| formula | space group | case | method | formation energy per atom [eV per atom] | experiment |
|---|---|---|---|---|---|
| CrRuSbO7 | P1 | - | r²SCAN+U+rVV10 | -1.55 | - |
| FeCN3H6S2 | C2/c | - | r²SCAN+rVV10 | -0.37 | - |
| ZrY2N2S2 | Cmce | - | r²SCAN+rVV10 | -2.12 | - |
| RbPO3 | P1 | - | DFT (r2SCAN) | -2.40 | RbPO3 (P21/c): formation enthalpy -1237 kJ/mol (298.15 K, National Bureau of Standards evaluation of decomposition pressures) |
| ZrInMgN3 | Imm2 | - | DFT (r2SCAN) | -1.00 | - |
| AgPdFe2 | R-3m | - | DFT (r2SCAN) | 0.01 | - |
| NbAlPtO6 | P21 | - | DFT (r2SCAN) | -2.23 | - |
| NaAlC2O6 | R-3 | - | hybrid DFT (HSE06) | -2.00 | - |
| Ti6Ge | Cmcm | - | DFT (r2SCAN) | -0.24 | - |
| WBaO3 | Pm-3m | - | DFT (r2SCAN) | -2.58 | - |
| Zn3O2(CO3) | C2 | no spin | r²SCAN+rVV10 | -1.54 | - |
| Ir2SiO7 | P2 | - | r²SCAN+rVV10 | -1.44 | - |
| OsSrNaSiO6 | F-43m | - | hybrid DFT (HSE06) | -2.01 | - |
| NaCs3Ge4 | Pnma | - | hybrid DFT (HSE06) | -0.21 | - |
| AlMn3K2Ge4 | P4/nmm | - | DFT (r2SCAN) | -0.14 | - |
| ZnSnSb2 | P2/m | - | r²SCAN+rVV10 | -0.01 | - |